Computed values

crystal & space group & system & functional & volume [A^3/atom] & experiment \\
\hline
Ti$_2$(SO$_4$)(OH)$_6$ & C2/c, no. 15 & - & r2SCAN & 10.5 & - \\
Sc4Ta2C5 & Cm & - & r2SCAN & 13.3 & - \\
LiCu3 & I4/mmm & - & r2SCAN & 11.6 & - \\
Y4O5Te & P-3m1 & - & r2SCAN & 16.1 & - \\
HeLu$_{12}$N$_6$ & P-6m2, no. 187 & - & r2SCAN & 17.6 & - \\
Y$_8$H & P3m1, no. 156 & spin polarisation off & r2SCAN & 30.1 & - \\
Ca$_2$AuAs$_2$ & P-6m2, no. 187 & - & r2SCAN & 25.2 & - \\
Ba$_4$CuAgBi$_2$ & P4/mmm, no. 123 & - & r2SCAN+rVV10 & 35.9 & - \\
Sc$_2$S$_3$ & P2$_1$/m, no. 11 & - & r2SCAN+rVV10 & 21.4 & - \\
MoO3 & Cmcm & - & HSE06 & 14.2 & MoO3 (Pnma): volume = 12.69 Å³/atom (diffraction) \\
K$_2$PtS & Cmcm, no. 63 & - & HSE06 & 25.5 & - \\
Sc6Ta2C7 & C2/m & - & r2SCAN & 13.0 & - \\
Nd$_7$Ni$_6$In$_2$Sn & Amm2, no. 38 & - & r2SCAN & 22.9 & - \\
Mg3ZnTe4 & P-43m & - & r2SCAN & 32.4 & - \\
TiAu2Al5 & Pmma & - & r2SCAN & 16.1 & - \\
K$_3$Zn$_2$As$_2$ & R-3m, no. 166 & - & rev-vdW-DF2 & 31.8 & - \\
NiCr$_2$O$_7$ & P-1, no. 2 & - & r2SCAN+U & 16.4 & - \\
ScAlO3 & R-3 & - & HSE06+D3 & 9.8 & ScAlO3 (Pnma): volume = 9.30 Å³/atom (293 K, diffraction) \\
YPd3Be2 & P6/mmm & - & r2SCAN & 14.8 & - \\
Sr3Cu4Tc2O5S4 & C2/m & - & r2SCAN & 15.4 & - \\
K$_6$FeSb$_5$S$_{12}$ & C2, no. 5 & - & r2SCAN+rVV10 & 28.2 & - \\
KNaSrTeI$_2$ & Ibam, no. 72 & - & r2SCAN+rVV10 & 37.9 & - \\
HgMo$_4$S$_8$ & Cmc2$_1$, no. 36 & - & r2SCAN & 25.4 & - \\
WMnAg$_2$O$_6$ & P$\bar{3}$1c, no. 163 & - & HSE06+D3 & 12.3 & - \\
PbTi$_2$O$_6$ & P-31m, no. 162 & - & r2SCAN+rVV10 & 11.3 & - \\
MgSc$_6$Hf(AsO$_4$)$_8$ & I-42m, no. 121 & - & r2SCAN & 11.5 & - \\
RbNaSm2O4 & P63/mmc & - & r2SCAN & 16.4 & - \\
Ga2ZrSe4 & P3m1 & - & HSE06 & 28.2 & - \\
FeRu$_3$Al$_4$ & Im-3m, no. 229 & - & r2SCAN & 13.1 & - \\
BiCuTe & P3m1, no. 156 & - & r2SCAN+D4 & 24.3 & - \\
GaTh$_2$GeTe$_2$ & Immm, no. 71 & - & r2SCAN & 27.5 & - \\
Ca2RuO4 & P21/c & - & r2SCAN & 12.6 & Ca2RuO4 (Pbca): volume = 12.69 Å³/atom (diffraction) \\